Simulation summary

When RbMnSbTe3 in P21/m is calculated with r2SCAN+rVV10, the hole eff. mass (b direction) is 0.32 m_0, the hole effective mass at 4 degrees from the direction perpendicular to the bc plane is 1.4 m_0 and the m* of holes at 4° from the c-axis is 5.4 m_0.
We ran r2SCAN+rVV10 on CsInSnBr4 (cesium indium tin bromide) in I4mm and found that its effective hole mass parallel to the ab plane is 0.12 m_0.
We ran r2SCAN+U on Zn2MnWO6 in R3 and found that its effective hole mass parallel to the ab plane is 5.6 m_0.
We ran r2SCAN+rVV10 on CaAg2SiTe4 in I-42m and found that its effective hole mass parallel to the ab plane is 0.56 m_0 and its mh* (∥ c) is 0.39 m_0.
We ran r2SCAN+rVV10 on WS2 (tungsten sulfide) in P-6m2 and found that its effective hole mass parallel to the ab plane is 1.1 m_0 and its mh* (∥ c) is 0.64 m_0. Experimentally, WS2 (single layer, P63/mmc) has a hole mass of 0.4 m_e (monolayer, film, 110 K, ARPES) and a hole mass of 0.39 m_e (monolayer, film, 300 K, parabolic fit of ARPES bands).
We ran r2SCAN on SrSeO4 in Cmcm and found that its mh* (∥ a) is 2.6 m_0, its hole eff. mass (b direction) is 4.8 m_0 and its mh* (∥ c) is 12 m_0.
We ran r2SCAN+U on CaFeGaO4 (calcium iron gallium oxide) in Cmcm and found that its mh* (∥ a) is 1.2 m_0 and its hole eff. mass (b direction) is 9.9 m_0.
We ran r2SCAN+rVV10 on RbLiIrCl6 in P312 and found that its effective hole mass parallel to the ab plane is 4.6 m_0 and its mh* (∥ c) is 5.8 m_0.
We ran r2SCAN+rVV10 on RbNaAg2Br4 in I222 and found that its hole eff. mass (b direction) is 0.48 m_0, its mh* (∥ a) is 0.61 m_0 and its mh* (∥ c) is 1.4 m_0.
We ran r2SCAN+rVV10 on C2H8AgAsF6N2 in Pnma and found that its hole eff. mass (b direction) is 2.9 m_0, its mh* (∥ a) is 6.0 m_0 and its mh* (∥ c) is 12 m_0.
We ran r2SCAN on Ag2HgSiSe2S2 in Fmm2 and found that its mh* (∥ a) is 0.40 m_0, its hole eff. mass (b direction) is 1.0 m_0 and its mh* (∥ c) is 9.8 m_0.
We ran r2SCAN on CeWO5 (cerium tungsten oxide) in C2/c and found that its effective mass of holes normal to the (100) plane is 1.4 m_0, its hole eff. mass (b direction) is 3.1 m_0 and its mh* (∥ c) is 3.9 m_0.
When Rb2BaOsO4 (rubidium barium osmium oxide) in I-4 is calculated with r2SCAN, the effective hole mass parallel to the ab plane is 16 m_0 and the mh* (∥ c) is 18 m_0.
When EuGeSbO6 in P312 is calculated with r2SCAN, the effective hole mass parallel to the ab plane is 4.1 m_0 and the mh* (∥ c) is 3.9 m_0.
When Na3ZnB5O10 in P21/c is calculated with r2SCAN, the m*h (6° off [101]) is 4.6 m_0, the m*h (6° off [10−1]) is 10 m_0 and the hole eff. mass (b direction) is 27 m_0.
We ran r2SCAN on Rb2MgBe2Se4 in C2/m and found that its hole eff. mass (b direction) is 0.31 m_0, its hole effective mass at 4 degrees from the direction perpendicular to the bc plane is 14 m_0 and its m* of holes at 4° from the c-axis is 33 m_0.
When CsBePuSe3 in P21/m is calculated with r2SCAN+rVV10, the hole eff. mass (b direction) is 1.4 m_0 and the effective hole mass mh parallel to [101] is 16 m_0.
We ran r2SCAN+rVV10 on Rb2NaIrBr6 (rubidium sodium iridium bromide) in P-3m1 and found that its effective hole mass parallel to the ab plane is 3.3 m_0 and its mh* (∥ c) is 4.1 m_0.
We ran r2SCAN on Ca4PdN2 (calcium palladium nitride) in Cmcm and found that its mh* (∥ a) is 0.20 m_0, its mh* (∥ c) is 7.3 m_0 and its hole eff. mass (b direction) is 23 m_0.
We ran r2SCAN+rVV10 on Ag2TcCl4F2 in C2/m and found that its hole mass 4° off the a-axis is 2.6 m_0, its hole eff. mass (b direction) is 5.5 m_0 and its hole effective mass mh* at 4° from the (001) normal is 16 m_0.
We ran r2SCAN+rVV10 on C12H11ClO4S in P-1 and found that its hole mass 10° off the a-axis is 2.8 m_0 and its m* of holes at 2° from the c-axis is 8.2 m_0.
When C26H16N8O4 in P-1 is calculated with r2SCAN+rVV10, the hole mass 22° off the a-axis is 1.7 m_0, the m*h (13° off [1−10]) is 8.1 m_0 and the hole effective mass mh* at 13° from the (001) normal is 22 m_0.
We ran r2SCAN+rVV10 on K6MnSe4 (potassium manganese selenide) in P63mc and found that its effective hole mass parallel to the ab plane is 44 m_0 and its mh* (∥ c) is 1.9 m_0.
We ran r2SCAN+rVV10 on Rb3Np2PuS6 (rubidium neptunium plutonium sulfide) in C2/m and found that its hole eff. mass (b direction) is 1.3 m_0, its mh* (∥ a) is 2.0 m_0 and its mh* (⊥ ab plane) is 40 m_0.